Calculations on TaW₃S₈ (Pmm2, no. 25) (-2% biaxial strain in the (010) plane) with rev-vdW-DF2 yield a cell volume per atom of 17.6 A^3/atom. With DFT (PBE), we obtain for MgSi3 (P-6m2) a cell volume per atom of 16.6 A^3/atom. With rVV10, we obtain for CoAgAl₂ (P4/mmm, no. 123) (+2% uniaxial strain along [001]) a cell volume per atom of 14.3 A^3/atom. With DFT (PBEsol), we obtain for AuAg (Pmmn) a cell volume per atom of 16.8 A^3/atom. Calculations on Eu₂Ag₂Pb (P4₂/mnm, no. 136) with PBE+U yield a cell volume per atom of 29.2 A^3/atom. In the lab, CaCoSi2O6 (C2/c) shows a volume of 11.09 Å³/atom (diffraction). With r2SCAN meta-GGA, we obtain for CaCoSi2O6 (C2/c) (spins ferromagnetic) a cell volume per atom of 11.0 A^3/atom. Experimentally, Ti2Sn (P63/mmc) has a volume of 17.81 Å³/atom (diffraction). Calculations on Ti₂Sn (P6₃/mmc, no. 194) with SevenNet-l3i5 (machine-learned potential) yield a cell volume per atom of 18.4 A^3/atom. Calculations on PbFe₂ZrO₆ (R3, no. 146) (+2% uniaxial strain along [0001]) with SevenNet-0 (machine-learned potential) yield a cell volume per atom of 12.6 A^3/atom. With DFT (PBE), we obtain for CdSc₂PbO₆ (P6̄m2, no. 187) a cell volume per atom of 14.1 A^3/atom. With DFT-LDA, we obtain for La₂RuTiO₆ (Fm3̄m, no. 225) (at 15 GPa) a cell volume per atom of 11.0 A^3/atom. Calculations on Ni2In3Al (Cmmm) with DFT (PBEsol) yield a cell volume per atom of 18.1 A^3/atom. With GFN1-xTB (tight binding), we obtain for TaW₂MoS₈ (P3m1, no. 156) (+3% uniaxial strain along [1-100]) (remark: doubtful: it relaxed to a cell whose proportions differ from the given one's by over 8%) a cell volume per atom of 17.4 A^3/atom.